Simulation summary

r2SCAN+U gives NaNiO2 (Cc, no. 9) (remark: the magnetic order is undecided) a net spin moment of 0.25 μB per atom. r2SCAN+U predicts that Sr2NiTaO6 (R-3, no. 148) has an enthalpy of formation of -2.80 eV/atom. r2SCAN+U gives RbFeO2 (Pna2_1, no. 33) a magnetic energy difference ΔE = E_other − EFM (lowest-energy other order) of -333 meV per magnetic atom. When Ne (fcc, Fm-3m) is measured, the cohesive energy is 0.02 eV per atom (low temperature). When Ne (solid, Fm-3m) is measured, the density is 1490 kg/m³, or 1.49 g/cm³ (solid cryogen). r2SCAN+rVV10 gives Ne (Fm-3m) a density ρ of 2.06 g/cm³ and an atomization energy per atom of 0.07 eV/atom. r2SCAN+rVV10 gives NaH2P3O6F6 (Cmc21) a density ρ of 2.10 g/cm³, a decomposition energy (negative if stable) of 13 meV per atom and an atomization energy per atom of 4.53 eV/atom. r2SCAN+rVV10 gives LiSmSe2 (R-3m) a V/N of 23.9 A^3/atom. DFT (r2SCAN) gives CaO2 (C2/c, no. 15) a high-frequency dielectric constant ε∞ (r2SCAN) of 3.20. In experiments on EuMnSbF (P4/nmm), the volume is 21.93 Å³/atom (293 K, diffraction). DFT (r2SCAN) gives EuMnSbF (P4/nmm, no. 129) a V/N of 21.4 A^3/atom.